Computed values

r2SCAN meta-GGA gives rhombohedral Cr1 La2 Ni1 O6 [R-3] a magnetic moment of 0.40 Bohr magnetons per atom. GAM predicts that Y6Pd2LiAg3 [I4mm] has an atomic volume of 24.6 Å³ per atom. optB88-vdW gives rhombohedral As4 In4 S1 Zn1 [R3m] (remark: doubtful: it includes the strain energy of another functional's geometry) a formation energy from the elements of -0.30 eV per atom. r2SCAN meta-GGA gives Ca2LaTaO6 [R-3] an ε(0) of 28.8. Measurements on Ca2LaTaO6 (P21/c) find a static permittivity of 23 (ceramic, at microwave frequency). DFT (PBEsol) predicts that orthorhombic Al1 Ga2 Mo3 Sb3 [Fmm2] (-0.8% (100) biaxial strain) (remark: without LO-TO splitting) has a highest phonon wavenumber at q = 0 (without LO–TO splitting) of 335 1/cm. r2SCAN meta-GGA predicts that rhombohedral As1 B4 P1 Sb2 [R3m] has a hole effective mass mh* harmonically averaged over directions of 0.230 m_0. BLYP gives orthorhombic As1 Co4 Ge3 La2 [Amm2] a magnetic moment of 0.27 Bohr magnetons per atom. MACE-MPA-0 (machine-learned potential) predicts that WPdNi2 [I-4m2] has a formation energy from the elements of -0.02 eV per atom. DFT (PBEsol) gives SrInSnH [P3m1] a formation energy from the elements of -0.43 eV per atom. DFT (PBEsol) gives monoclinic Ge2 La1 Zn2 [C2/m] an atomic volume of 19.3 Å³ per atom. PBEsol+SOC gives MnPt [Pmma] a density of states within about 0.4 eV of the Fermi energy of 0.670 states/eV per atom, a max. atomic spin moment ms of 3.286 Bohr magnetons and a maximum absolute local orbital moment of 0.033 Bohr magnetons. As measured, MnPt (tetragonal, P4/mmm) has an ordered moment of 4.3 μB (for Mn, 290 K). r2SCAN meta-GGA predicts that tetragonal Ba4 Bi1 I1 Te2 [I4/mmm] (remark: doubtful) has a mean electronic dielectric constant ε∞ of 6.372 and a static refractive index n(0) averaged over directions of 2.524. mBEEF predicts that orthorhombic C3 V2 W1 [Amm2] has a density of states within about 0.2 eV of the Fermi energy of 0.449 states/eV per atom, a spin polarization near EF of -25.20 % and a max. atomic spin moment ms of 0.721 Bohr magnetons. PET-MAD-S 1.6 (machine-learned potential) gives rhombohedral Pd3 Pt1 Sr2 [R-3m] (+0.8% (10-10) biaxial strain) a lowest zone-center optical phonon frequency (negative if imaginary) of 78.91 1/cm. PET-OMat-S (machine-learned potential) gives tetragonal Cu1 Sc1 Se2 [P4/mmm] (remark: without LO-TO splitting) a highest phonon wavenumber at q = 0 (without LO–TO splitting) of 233 1/cm. PET-MAD-S 1.6+D3(BJ) (machine-learned potential) gives triclinic Cs3 F6 Ga1 [P-1] an atomic volume of 20.4 Å³ per atom. Experiment gives Cs3 F6 Ga1 (Fm-3m) a volume of 21.08 Å³/atom (diffraction).